Calculated properties

Rb4CrS4 (P42/nmc) by r²SCAN+rVV10 -> Vzz(Rb) 3.31 ×10²¹ V/m², EFG asymmetry (Rb) 0.55, modulus of the rubidium nuclear quadrupole coupling e²Qq/h 10.7 MHz, highest Rb NQR frequency 5.61 MHz, Vzz(Cr) 1.39 ×10²¹ V/m², EFG asymmetry (Cr) 0.00
CsCl-type YCu by DFT-r2SCAN -> B0 75 GPa; vs experiment: bulk modulus 70.1 GPa (single crystal, from measured single-crystal elastic constants)
RbCrP2Se3S4 (C2) by r²SCAN+rVV10 shifted to the HSE06 gap -> photon energy at which the direct absorption coefficient reaches 1 μm⁻¹ 2.90 eV, computed absorption onset relative to the band gap 0.01 eV, photon energy at which the direct absorption coefficient reaches 10 μm⁻¹ 3.23 eV, direct contribution to the absorption coefficient at 589 nm 0.00 per μm, maximum theoretical PV efficiency for a 0.5-micrometer-thick absorber (direct absorption only) 5.7 %
Ac2AsO2 (P-1) by DFT-r2SCAN -> number of 6d electrons per actinium atom in filled states 1.3, occupied Ac 6d band centre relative to the VBM -2.97 eV, number of 5f electrons per actinium atom in filled states 0.4, occupied Ac 5f band centre relative to the VBM -2.60 eV, number of 4s electrons per arsenic atom in filled states 1.6, occupied As 4s band centre relative to the VBM -9.39 eV
CuH10C10P2O2I (C2) by r²SCAN+rVV10 -> B0 12 GPa
RhIn2Sn (Cmcm) by DFT-r2SCAN -> ⟨q_Bader⟩(Rh) -0.91 e, ⟨q_Bader⟩(In) 0.27 e, ⟨q_Bader⟩(Sn) 0.37 e
Co2TiGe (Fm-3m) by DFT-r2SCAN -> absorption cross section per particle volume (C_abs/V) for a small sphere immersed in water, 400 to 700 nm 4.8 μm²/μm³, absorption cross section per particle volume (C_abs/V) for a small sphere immersed in water, 700 to 1350 nm 2.3 μm²/μm³
Y4Ga5Si2 (P2/m) by DFT-r2SCAN -> enthalpy of formation -0.7 eV per atom
Rb2Mg(SeO4)2·6H2O (P21/c) by DFT-r2SCAN -> NN H–O separation 0.98 Å, NN Se–O separation 1.64 Å, NN Mg–O separation 2.03 Å, NN Rb–O separation 2.88 Å
La2CoIr3P4 (P-4m2) by DFT-r2SCAN -> number of 5d electrons per iridium atom in filled states 7.9, occupied Ir 5d band centre relative to EF -3.51 eV, number of 3p electrons per phosphorus atom in filled states 3.5, occupied P 3p band centre relative to EF -4.80 eV
Ra2YPuO6 (Fm-3m) by r²SCAN+U -> number of 2p electrons per oxygen atom in filled states 4.9, occupied O 2p band centre relative to the VBM -1.98 eV
ScMnCu4 (F-43m) by DFT-r2SCAN -> cell volume per atom 14 Å³ per atom
β-lanthanum metal by DFT-r2SCAN -> intensity reflection coefficient at 450 nm 73 %, intensity reflection coefficient at 550 nm 73 %, intensity reflection coefficient at 633 nm 68 %, intensity reflection coefficient at 650 nm 67 %
Bi2MgSnO6 (P21/c) by DFT-r2SCAN -> average QTAIM atomic volume of Bi 17.0 Å^3, average QTAIM atomic volume of Mg 4.7 Å^3, average QTAIM atomic volume of Sn 9.7 Å^3, average QTAIM atomic volume of O 13.2 Å^3
Sc2RhGa (Fm-3m) by DFT-r2SCAN -> absorptive part of the interband relative permittivity at 3 eV 13, absorptive part of the interband relative permittivity at 5 eV 12
C5H4N2O5Pb (P21/c) by r²SCAN+rVV10 -> average QTAIM atomic volume of Pb 22.3 Å^3, average QTAIM atomic volume of C 6.2 Å^3, average QTAIM atomic volume of O 15.6 Å^3, average QTAIM atomic volume of N 13.4 Å^3, average QTAIM atomic volume of H 2.9 Å^3